Computed values

Crystal	Symmetry	Case	Functional	Remark	Result	lab value
Ti3Pd	Cmcm	-	PBEsol	-	density of states within about 0.2 eV of the Fermi energy 1.330 states/eV per atom	-
TaVSi2SbP	P4mm	-	RPA@r²SCAN	-	mixing enthalpy with respect to P4mm TaVSi2Sb2 and P4mm TaVSi2P2 95.62 meV per atom	-
NiAs-type TiSe	-	-	LDA	-	volume per atom 16.2 Å3/atom	volume 17.06 Å³/atom (diffraction)
TiCu5	Cmmm	at the lattice parameters of TiPt5	HISS	-	calculated energy gap 0.00 eV	-
InGaO3	R3c	biaxial ε_∥ = -0.75%, (0001) plane	PBEsol	-	frequency of the lowest Γ-point optical mode (negative values denote imaginary frequencies) 134.6 cm⁻¹; average lattice thermal conductivity at 300 K 11.28 W/mK; 300 K lattice thermal conductivity (LTC) transverse to the c axis 11.12 W/mK; lattice thermal conductivity κ_L along c at 300 K 11.61 W/mK; average lattice thermal conductivity of the isotopically pure crystal at 300 K 11.31 W/mK	-
SrSiAs2	I-42d	-	HLE16	-	mean clamped-ion dielectric constant 8.865; long-wavelength refractive index n_∞ averaged over polarisation directions 2.978	-
HfGe	P63/mmc	input structure: wurtzite (B4)	HSE12s	doubtful: it includes the strain energy of another functional's geometry	total energy with respect to the Fm-3m structure 400.7 meV per atom	-
TiFe2Co2Au	Imm2	-	MACE-MPA-0 (machine-learned potential)	-	E_f -0.16 eV per atom	-
In2TiF6	C2/m	-	rVV10	-	volume per atom 17.5 Å3/atom	-
YScV2O8	I-4	biaxial ε_∥ = +0.75%, (001) plane	r2SCAN	-	strain energy 1.202 meV per atom; mean in-plane stress (negative in compression) 2.271 GPa	-
Ca2AgIn	Fm-3m	-	PBEsol	-	electrical resistivity at 300 K 17.9 μΩ-cm	-
RbCuO	Cmcm	-	r2SCAN	-	volume per atom 23.5 Å3/atom	RbCuO (I4/m): volume 22.12 Å³/atom (diffraction)
Pd7In	I4/mmm	-	GFN1-xTB (tight binding)	-	volume per atom 15.9 Å3/atom	-
AuInTe2	P1	-	SevenNet-0+D3(BJ) (machine-learned potential)	-	E_f -0.20 eV per atom	-
K3LuTa2O8	P-3m1	-	r²SCAN+D3(BJ)-ATM	-	electron effective mass m* 0.53 m₀	-
VZn3Ga3	R-3m	-	r2SCAN	-	phonon-limited basal-plane resistivity at 300 K 13.44 μΩ-cm; c-axis resistivity due to electron-phonon scattering at 300 K 21.08 μΩ-cm; EPC constant λ 0.314; electron mean free path λ (300 K) 10.10 nm	-
B2 PdAl	Pm-3m	-	HSE06	without LO-TO splitting	highest Γ-point phonon frequency 228 cm⁻¹	-
Ti2FeIr2PdAl2	P-4m2	-1% biaxial strain in the (001) plane	HSE12s	-	density of states within about 0.2 eV of the Fermi energy 0.328 states/eV per atom; spin polarization around the Fermi energy 16.08 %; largest single-site spin moment (m_max) 2.975 Bohr magnetons	-
Ta3Ir6CuAu2	Immm	-	r2SCAN	-	mass per unit volume 19.57 g/cc; average nearest-neighbor distance 2.707 Å; cell parameter a 4.039 Å; b-axis length 7.473 Å; unit cell dimension c 12.11 Å; average distance d_avg from Cu to the 12 nearest atoms 2.744 Å	-
InSb3STe5	Cm	-	PET-OMAD-S+D3(BJ) (machine-learned potential)	-	bulk elastic modulus 49 GPa	-
MgZn4S2Se3	R3m	-	HSE06	-	calculated energy gap 2.56 eV	-
AgCuSn	P-6m2	-	r2SCAN	-	volume per atom 18.3 Å3/atom	-
Ga2S2Te	I41md	-	PBEsol	-	volume per atom 25.1 Å3/atom	-
CrMo2Pt6Zn3	Cmmm	-	vdW-DF	not the ground state; doubtful: it includes the strain energy of another functional's geometry	E_f -0.40 eV per atom	-
MnSnS4	P2/m	[010], [001] shear strain component = +3%	HSE06	-	largest single-site spin moment (m_max) 3.524 Bohr magnetons	-
Mg2Pt4Pd2B	I4/mmm	-	r2SCAN	-	phonon-limited basal-plane resistivity at 300 K 13.63 μΩ-cm; c-axis resistivity due to electron-phonon scattering at 300 K 14.12 μΩ-cm; EPC constant λ 0.189; electron mean free path λ (300 K) 15.94 nm	-
Sc3Ti3Ru2Al4	I4/mmm	+4.5% shear strain between [100] and [001]	r2SCAN	without LO-TO splitting	highest Γ-point phonon frequency 367 cm⁻¹	-
SmNi2P2	Fmmm	biaxial ε_∥ = +3%, (001) plane	SevenNet-l3i5 (machine-learned potential)	-	volume per atom 15.0 Å3/atom	-
Ge13C	I-4m2	(001)-plane biaxial strain: +2%, cell clamped out of plane	HSE06	-	calculated energy gap 0.00 eV	-
InB3P3Sb	P3m1	-	r2SCAN	-	density of states within about 0.2 eV of the Fermi energy 0.158 states/eV per atom	-
Ti2Al	P-62m	-	BLYP	-	volume per atom 17.4 Å3/atom	-
BaPtSO6	P312	-	MS1	-	E_f -1.39 eV per atom	-